Calculated properties

According to TPSS, Co3Mn (Pm-3m) (remark: doubtful) has a net moment of 0.43 μB/atom. Experimentally, Co0.75Mn0.25 (alloy, Fm-3m) has a saturation moment per atom of 0.5 μB (magnetisation). At the DFT-LDA level, YGaN2 (P-4m2, #115) shows a hole mass (harmonic mean over directions) of 1.321 m_e, a shear modulus (Hill average) of 30.16 GPa, a Young's modulus (Hill average) of 84.46 GPa, an elastic constant C11 of 229.2 GPa and an elastic constant C12 of 70.76 GPa. According to r²SCAN+rVV10, TaMoS2Te2 (P3m1, #156) (under an applied pressure of 3 GPa) has a density of states within about 0.2 eV of the Fermi level of 0.606 states/eV per atom. At the GGA-PBEsol level, Ga6As3PSb2 (P1, #1) (ε_biax = +1.5% in the (001) plane) shows a lattice constant a of 7.172 Å, a lattice constant b of 7.172 Å, a lattice constant c of 7.037 Å, a density of 5.168 g/cm³, a mean distance to the nearest neighbour of 2.463 Å and a shortest distance from As to its first shell of neighbours of 2.464 Å. At the PET-MAD-S 1.6 (machine-learned potential) level, In3P2As (Imm2, #44) shows a volume of 26.6 Å³/atom. According to GLLB-SC, InAlP2 (P-4m2, #115) (uniaxially strained by -3% along [001], zero transverse strain) has a hole mass (harmonic mean over directions) of 0.309 m_e. According to MACE-MPA-0 (machine-learned potential), EuAu5 (P6/mmm) has a volume of 21.8 Å³/atom. In experiments on EuAu5 (P6/mmm), the volume is 20.53 Å³/atom (diffraction). According to GGA-PBEsol, TaTiN2 (Imm2, #44) (ε_biax = +2% in the (010) plane) has a volume of 10.5 Å³/atom. According to SCAN, LiLaSb2O7 (I-4m2, #119) has a calculated smallest direct gap of 0.840 eV. At the PBE+rVV10L level, 4H-SiC (P63mc) (+0.8% biaxial strain in the (11-20) plane) shows a calculated smallest direct gap of 3.230 eV. Experimentally, unstrained SiC (3C, F-43m) has a smallest direct gap of 5.8 eV (X5v-X1c critical point transition, assigned with band calculation, reflectivity). According to r²SCAN+D3(BJ), Zr2Se3Te (Cm, #8) (ε_biax = -0.5% in the (100) plane) has a volume of 26.9 Å³/atom. At the GLLB-SC level, rock-salt NaBr (Fm-3m) (at 8 GPa) shows a calculated band gap of 8.33 eV. In experiments on NaBr (rock-salt, Fm-3m) at ambient pressure, the band gap is 7.5 eV (approximate). According to GGA-PBEsol, Sn9Si7 (Cmm2, #35) (ε_biax = +0.8% in the (001) plane) has an energy relative to the unstrained cell of 0.922 meV/atom and a mean in-plane stress, positive in tension of 0.744 GPa. At the DFT-LDA level, Pt2RuNiSi4 (Pm) shows a net moment of 0.00 μB/atom. At the GFN1-xTB (tight binding) level, CdZnGa4O8 (F-43m, #216) (ε_biax = -2.4% in the (110) plane) shows a volume of 11.6 Å³/atom. According to HSE, AlGa2N3 (P-3m1, #164) has a calculated band gap of 2.77 eV. As measured, AlGa2N3 (alloy, P63mc) has a band gap of 4.09 eV (film, photoluminescence peak).